## orthorhombic Ir$_2$S$_3$ (space group Pbcn)
SCAN results
theoretical bandgap: 1.25 eV

## orthorhombic GdScS$_3$ (space group Pnma)
DFT-PBE results
theoretical bandgap: 1.24 eV
expt.: band gap = 2.1 eV (optical band gap)

## orthorhombic Ba$_3$ThSe$_7$ (space group Imm2), based on the r²SCAN-rVV10 crystal structure
LC-ωPBE results
theoretical bandgap: 6.57 eV

## monoclinic KSb$_5$S$_8$ (space group Pc)
r2SCAN-L results
theoretical bandgap: 1.76 eV
expt.: optical gap = 1.82 eV (crystalline)

## orthorhombic LaScO$_3$, structure from r2SCAN relaxation
PBEsol with its own U and V results
theoretical bandgap: 4.48 eV
expt.: band gap = 6.0 eV (onset of optical conductivity)

## LiYF4 (space group I41/a), on the r2SCAN structure
G0W0 from PBE results
theoretical bandgap: 12.11 eV
expt.: band gap = 10.0 eV (scheelite)

## orthorhombic α-CuSCN, structure from r2SCAN relaxation
HISS results
theoretical bandgap: 4.19 eV
expt.: CuSCN (phase not stated): band gap = 3.4 eV

## monoclinic Rb$_3$Ta$_2$AsS$_{11}$ (space group Cc), based on the r²SCAN-rVV10 crystal structure
DD-r2SCANH with spin-orbit coupling results
theoretical bandgap: 3.34 eV
expt.: optical gap = 2.21 eV (powder, electronic absorption spectroscopy)

## corundum-type Rh$_2$O$_3$
HSE06+D3 results
theoretical bandgap: 2.58 eV
expt.: band gap = 1.4 eV (I)

## alpha-CuN$_3$
SCAN results
theoretical bandgap: 1.29 eV
expt.: band gap = 4.17 eV

## tetragonal HoPO$_4$ (space group I4$_1$/amd)
HSE06+D3 results
remark: 4f levels left out
theoretical bandgap: 8.16 eV

## rhombohedral In(OH)$_3$ (space group R-3)
r2SCAN+D4 results
theoretical bandgap: 3.60 eV
expt.: In(OH)3 (Im-3): band gap = 5.17 eV

## seligmannite (PbCuAsS$_3$)
r2SCAN+rVV10, corrected for spin-orbit coupling results
theoretical bandgap: 0.62 eV
expt.: band gap = 1.33 eV (295 K)

## rhombohedral CsGeBr$_3$, based on the r²SCAN-rVV10 crystal structure
r2SCANh results
theoretical bandgap: 1.64 eV

## chalcopyrite AgGaS2 (space group I-42d)
AM05 results
theoretical bandgap: 1.01 eV
expt.: band gap = 2.55 eV (chalcopyrite)

## tetragonal NaYTe$_4$O$_{10}$ (space group P4$_2$/nbc)
PBE0 results
theoretical bandgap: 5.27 eV

## rhombohedral CsIO$_3$ (space group R3m)
HSEsol results
theoretical bandgap: 4.20 eV
expt.: band gap = 4.2 eV (powder)

## orthorhombic Rb$_2$CuVS$_4$ (space group Fddd), based on the r²SCAN-rVV10 crystal structure
r2SCANh results
theoretical bandgap: 2.15 eV

## monoclinic BiVO$_2$(SeO$_3$)$_2$ (space group P2$_1$/c)
revPBE results
remark: it relaxed far from the starting structure
theoretical bandgap: 2.79 eV

## alpha-MnS, structure from r2SCAN relaxation
PBEsol-1/2 results
theoretical bandgap: 1.77 eV

## monoclinic CuHg(SeO$_3$)$_2$ (space group P2$_1$/c)
HSEsol results
theoretical bandgap: 3.78 eV

## YbTe (space group Fm-3m), on the r2SCAN+rVV10 structure
LAK results
theoretical bandgap: 0.00 eV
expt.: band gap = 1.8 eV (from the 4f states to the 5d bands, at an unstated temperature)

## BaCuSF (space group P4/nmm)
B3LYP results
theoretical bandgap: 3.18 eV
expt.: band gap = 3.2 eV (298 K, bulk sample, undoped)

## corundum-type Mg$_4$Ta$_2$O$_9$ (space group P-3c1)
r2SCANh results
theoretical bandgap: 5.77 eV

## triclinic AgPd(IO$_3$)$_3$ (space group P-1)
HSE06, corrected for spin-orbit coupling results
remark: it relaxed far from the starting structure
theoretical bandgap: 3.44 eV

## tetragonal WOCl$_4$ (space group I4)
r2SCAN+D3 results
remark: D3 may have made this false
theoretical bandgap: 2.14 eV

## LaPO4 (space group P21/c), on the r2SCAN structure
LC-ωPBE results
theoretical bandgap: 13.22 eV
expt.: optical gap = 8.0 eV (host exciton creation energy near 10 K)

## argyrodite Ag$_8$GeS$_6$, structure from r2SCAN relaxation
r2SCANh results
theoretical bandgap: 1.54 eV
expt.: band gap = 1.39 eV (single crystal, photocurrent quantum yield spectra)

## trigonal EuMg$_2$Sb$_2$ (space group P-3m1), based on the r²SCAN-rVV10 crystal structure
DFT-HSE06 results
theoretical bandgap: 1.04 eV

## tetragonal FeGa$_3$ (space group P4$_2$/mnm), structure from r2SCAN relaxation
DD-r2SCANH with spin-orbit coupling results
theoretical bandgap: 0.81 eV

## sanbornite (BaSi$_2$O$_5$)
r2SCAN+rVV10 results
theoretical bandgap: 5.44 eV

## BeAl6O10 (space group P21/c)
HSEsol results
theoretical bandgap: 7.54 eV